DFT results

WC predicts that ScGaY2N4 [P-42m] has a calculated minimum direct band gap of 0.490 eV. rev-vdW-DF2 predicts that boron phosphide [P-6m2] (-1% biaxial strain in the (0001) plane) has a cell parameter a of 3.178 Å, a unit-cell parameter c of 7.147 Å, a crystal density of 2.220 g/cm^3, a nearest-neighbor distance averaged over all atoms of 1.835 Å, a minimum first-shell distance around B of 1.835 Å and a longest B bond length in the first coordination shell of 1.835 Å. As measured, unstrained BP (sphalerite, F-43m) has a density of 2.9 g/cm³ (low-temperature form). revPBE predicts that CrSi2 [P6422] (+2.4% uniaxial strain along [0001]) has a hole eff. mass (directional harmonic avg.) of 1.142 mₑ. In the lab, unstrained CrSi2 (C40, P6222) shows a hole mass of 3.2 m_e (density-of-states). PBE+D3(BJ) gives W2Sn2S3Se5 [Pm] a formation enthalpy of -0.30 eV atom⁻¹. GGA-PBEsol gives TaCo2 [Fd-3m] (remark: without LO-TO splitting) a maximum zone-center phonon frequency (no LO-TO splitting) of 374 cm^-1. r²SCAN predicts that WSiGe [P3212] (-1.5% uniaxial strain along [0001]) has a cell parameter a of 4.712 Å, a unit-cell parameter c of 6.599 Å, a crystal density of 11.17 g/cm^3, a nearest-neighbor distance averaged over all atoms of 2.580 Å, a minimum first-shell distance around W of 2.583 Å and a longest W bond length in the first coordination shell of 2.763 Å. GGA-PBEsol gives orthorhombic lead dichloride (+2.4% biaxial strain in the (010) plane) a cell parameter a of 7.721 Å, a cell parameter along the b axis of 4.389 Å, a unit-cell parameter c of 9.284 Å, a crystal density of 5.871 g/cm^3, a nearest-neighbor distance averaged over all atoms of 2.842 Å and a minimum first-shell distance around Pb of 2.825 Å. In the lab, PbCl2 (Pnma) shows a = 7.605 Å (compiled crystal data, on the paper's own axes). In the lab, unstrained PbCl2 (cotunnite, Pnma) shows a density of 5.98 g/cm³. r²SCAN gives diamond (carbon) a bulk modulus B of 450 GPa. Measurements on it find a bulk modulus of 443 GPa (diamond, polycrystal, CVD diamond). GGA-PBEsol gives PdNi2 [Immm] (spins alternating (110) planes) a maximum local spin moment of 0.121 Bohr magnetons. DFT-LDA gives Nb2Si3C3Sn2 [R3m] a volume per atom of 15.0 A^3/atom. SCAN predicts that Al3P2As [P3m1] has an electron band mass of 0.32 mₑ. GGA-PBEsol gives W7Co [Im-3m] a net spin moment of 0.18 μB/atom. r²SCAN predicts that GeSi9C2 [Cm] has a minimum first-shell distance around C of 1.918 Å and a longest C bond length in the first coordination shell of 2.076 Å. GGA-PBE gives monoclinic sodium hydroxide (+2.25% biaxial strain in the (010) plane, other dimensions held) (remark: doubtful) a hole eff. mass (directional harmonic avg.) of 1.370 mₑ. PBE+D3 gives NaInS2 [Pna21] a hole eff. mass (directional harmonic avg.) of 0.764 mₑ. SevenNet-l3i5 (machine-learned potential) gives InAl2N3 [Cc] (-2.25% biaxial strain in the (001) plane) a total energy per atom referenced to zero strain of 14.01 meV atom⁻¹ and a mean in-plane stress σ_∥ (positive = tensile) of -8.480 GPa. MACE-MPA-0 (machine-learned potential) predicts that CaTaFe4 [F-43m] has a volume per atom of 14.6 A^3/atom. PW91 predicts that a sheet of GeBi2Se2Te2 (remark: doubtful) has an ionization potential (IP) of 5.27 eV. DFT-LDA gives SnSi3C4 [P-43m] (+1.6% uniaxial strain along [111]) a calculated minimum direct band gap of 1.738 eV. GGA-PBEsol predicts that MnFe2Ni [C2/m] (remark: doubtful) has a net spin moment of 0.50 μB/atom. PET-OMat-S (machine-learned potential) gives a sheet of WSeTe (+3% biaxial strain in its plane) (remark: without LO-TO splitting) a maximum zone-center phonon frequency (no LO-TO splitting) of 262 cm^-1. SevenNet-l3i5+D3(BJ) (machine-learned potential) predicts that 2H-tungsten disulphide (-0.75% uniaxial strain along [11-20]) has a total energy per atom referenced to zero strain of 0.508 meV atom⁻¹ and a σ (uniaxial, tension positive) of -1.247 GPa. GGA-PBEsol predicts that KPb2Br5 [I4/mcm] has a Debye temperature from elastic constants of 143.9 K. GGA-PBEsol gives tin [R-3m] a volume per atom of 27.8 A^3/atom. Experiment gives Sn (I41/amd) a volume of 27.05 Å³/atom (diffraction). GW (G0W0@PBE) predicts that Pb2SnTiO6 [P4mm] has a calculated minimum direct band gap of 3.800 eV. DFT-LDA gives silicon-III (+3% biaxial strain in the (001) plane) a volume per atom of 18.5 A^3/atom. As measured, unstrained Si (Ia-3) has a volume of 18.26 Å³/atom (diffraction). MACE-MPA-0 (machine-learned potential) gives Al2AsSb [Cm] (Cm order with 44% unlike pairs) a formation enthalpy of -0.29 eV atom⁻¹. SevenNet-0 (machine-learned potential) predicts that WTiSi2 [Pmc21] has a min. optical phonon freq. at Γ (imag. as negative) of 90.13 cm^-1. PET-OMat-S (machine-learned potential) gives TaNbCN [P63mc] (+0.8% biaxial strain in the (0001) plane) a volume per atom of 11.5 A^3/atom. rSCAN gives anatase titania [I41/amd] (at 6 GPa) a volume per atom of 11.1 A^3/atom. As measured, TiO2 (I41/amd) at ambient pressure has a volume of 11.17 Å³/atom (diffraction). GGA-PBEsol predicts that IrNiGeSi [Pm] has a formation enthalpy of -0.51 eV atom⁻¹. PET-MAD-S 1.6 (machine-learned potential) predicts that GaAlBN3 [P3m1] (at 2.5 GPa) has a min. optical phonon freq. at Γ (imag. as negative) of 149.7 cm^-1.